r²SCAN predicts that V2GeC (P63/mmc) has a net magnetization of 0.00 μ_B/atom. Measurements on Mg2GeO4 (Fd-3m) find a density of 4.389 g/cm³ (spinel, single crystal, 298 K). r2SCAN+U gives γ-Mg2GeO4 a calculated density of 4.39 g/cm^3 and a ΔE vs. competing phases of -18 meV per atom. r2SCAN+rVV10 predicts that the (021) surface of AgCdGaTe3 (C2221) has a specific surface energy of 0.46 J/m2. r²SCAN predicts that MnRhGe (Pnma) has a bulk modulus B of 134 GPa. HSE gives Na2AuSb (Cmcm) a computed lowest direct bandgap of 0.72 eV and a computed SOC-corrected band gap of 0.55 eV. r²SCAN gives a (001) slab of Zn16Se15Br (Cm) a specific surface energy of 0.26 J/m2. r²SCAN gives a (105) slab of NbNi4 (Imma) (slab: large) a sulfur adsorption energy calculated with the r²SCAN functional of -3.09 eV. In the lab, TiO2 (Pnma) shows a volume of 11.43 Å³/atom (diffraction). r2SCAN+rVV10 gives ramsdellite TiO2 a cell volume per atom of 11.1 Å3/atom. r²SCAN predicts that NaSr7Rh8Te8O48 (C2) has a computed electronic band gap of 0.00 eV. r2SCAN+rVV10 gives the (110) surface of Sc2RuAu (Fm-3m) a specific surface energy of 1.68 J/m2. r2SCAN+rVV10 predicts that Sc3Sb2Te (Immm) has a shear modulus of elasticity of 44 GPa and an elastic modulus (E) of 109 GPa. r²SCAN predicts that the (211) surface of W2MnB2 (P4/mbm) has a specific surface energy of 3.23 J/m2.